Calculated properties

## AgCuAl2O4 (space group P-6m2)
r2SCAN meta-GGA results
pressure coefficient of the highest-frequency mode: 4.8 cm-1/GPa
Grüneisen parameter γ_i of the highest-wavenumber mode: 1.01
lowest mode Grüneisen parameter γ_i, excluding modes below 50 cm-1: -2.5
K: 176 GPa

## rutile NbO2 (space group P42/mnm)
r2SCAN meta-GGA results
pressure coefficient of the highest-frequency mode: 6.5 cm-1/GPa
Grüneisen parameter γ_i of the highest-wavenumber mode: 2.61
lowest mode Grüneisen parameter γ_i, excluding modes below 50 cm-1: -10.2
K: 257 GPa
measured: NbO2 (phase not stated): bulk modulus = 236 GPa (298 K, adiabatic)

## inverse perovskite Sm3InN
r2SCAN meta-GGA results
pressure coefficient of the highest-frequency mode: 8.2 cm-1/GPa
Grüneisen parameter γ_i of the highest-wavenumber mode: 1.88
lowest mode Grüneisen parameter γ_i, excluding modes below 50 cm-1: 0.4
K: 86 GPa

## GeAsSe (space group Pnna, no. 52)
r²SCAN+rVV10 results
pressure coefficient of the highest-frequency mode: 2.9 cm-1/GPa
Grüneisen parameter γ_i of the highest-wavenumber mode: 0.20
lowest mode Grüneisen parameter γ_i, excluding modes below 50 cm-1: -0.2
K: 23 GPa

## Ba5Ta4O15 (space group P-3m1)
r2SCAN meta-GGA results
pressure coefficient of the highest-frequency mode: 4.5 cm-1/GPa
Grüneisen parameter γ_i of the highest-wavenumber mode: 0.66
lowest mode Grüneisen parameter γ_i, excluding modes below 50 cm-1: 0.34
K: 126 GPa

## marcasite-type CoSb2
r2SCAN meta-GGA results
pressure coefficient of the highest-frequency mode: 4.7 cm-1/GPa
Grüneisen parameter γ_i of the highest-wavenumber mode: 1.95
lowest mode Grüneisen parameter γ_i, excluding modes below 50 cm-1: 0.8
K: 104 GPa

## Ba6Mg7F26 (space group Immm, no. 71)
r2SCAN meta-GGA results
pressure coefficient of the highest-frequency mode: 5.2 cm-1/GPa
Grüneisen parameter γ_i of the highest-wavenumber mode: 0.68
lowest mode Grüneisen parameter γ_i, excluding modes below 50 cm-1: 0.51
K: 72 GPa

## Zn4P6ON12 (space group I-43m, no. 217)
r2SCAN meta-GGA results
pressure coefficient of the highest-frequency mode: 4.5 cm-1/GPa
Grüneisen parameter γ_i of the highest-wavenumber mode: 0.68
lowest mode Grüneisen parameter γ_i, excluding modes below 50 cm-1: -0.24
K: 169 GPa

## InAlO3 (space group R-3, no. 148)
r2SCAN meta-GGA results
pressure coefficient of the highest-frequency mode: 4.7 cm-1/GPa
Grüneisen parameter γ_i of the highest-wavenumber mode: 1.43
lowest mode Grüneisen parameter γ_i, excluding modes below 50 cm-1: 0.85
K: 209 GPa

## KAuF4 (space group I4/mcm)
r2SCAN meta-GGA results
pressure coefficient of the highest-frequency mode: 4.7 cm-1/GPa
Grüneisen parameter γ_i of the highest-wavenumber mode: 0.22
lowest mode Grüneisen parameter γ_i, excluding modes below 50 cm-1: 0.0
K: 27 GPa

## Cu2WO4 (space group P-1, no. 2)
r2SCAN meta-GGA results
pressure coefficient of the highest-frequency mode: 1.2 cm-1/GPa
Grüneisen parameter γ_i of the highest-wavenumber mode: 0.06
lowest mode Grüneisen parameter γ_i, excluding modes below 50 cm-1: -1.4
K: 45 GPa

## Hf2AlN MAX phase
r2SCAN meta-GGA results
pressure coefficient of the highest-frequency mode: 4.2 cm-1/GPa
Grüneisen parameter γ_i of the highest-wavenumber mode: 1.30
lowest mode Grüneisen parameter γ_i, excluding modes below 50 cm-1: 1.18
K: 166 GPa

## BaCu2Ga (space group R-3m)
r2SCAN meta-GGA results
pressure coefficient of the highest-frequency mode: 6.1 cm-1/GPa
Grüneisen parameter γ_i of the highest-wavenumber mode: 1.54
lowest mode Grüneisen parameter γ_i, excluding modes below 50 cm-1: 1.0
K: 54 GPa

## H-phase Ti2AlC
r2SCAN meta-GGA results
pressure coefficient of the highest-frequency mode: 4.1 cm-1/GPa
Grüneisen parameter γ_i of the highest-wavenumber mode: 0.93
lowest mode Grüneisen parameter γ_i, excluding modes below 50 cm-1: 0.81
K: 146 GPa
measured: bulk modulus = 139.6 GPa (300 K, resonant ultrasound spectroscopy)

## Ag2ZnGeSe4 (space group I-4, no. 82)
r2SCAN meta-GGA results
pressure coefficient of the highest-frequency mode: 5.8 cm-1/GPa
Grüneisen parameter γ_i of the highest-wavenumber mode: 1.25
lowest mode Grüneisen parameter γ_i, excluding modes below 50 cm-1: -0.1
K: 56 GPa

## 3R-WS2 (space group R3m)
r²SCAN+rVV10 results
pressure coefficient of the highest-frequency mode: 1.8 cm-1/GPa
Grüneisen parameter γ_i of the highest-wavenumber mode: 0.16
lowest mode Grüneisen parameter γ_i, excluding modes below 50 cm-1: 0.16
K: 39 GPa
measured: WS2 (P63/mmc): bulk modulus = 61 GPa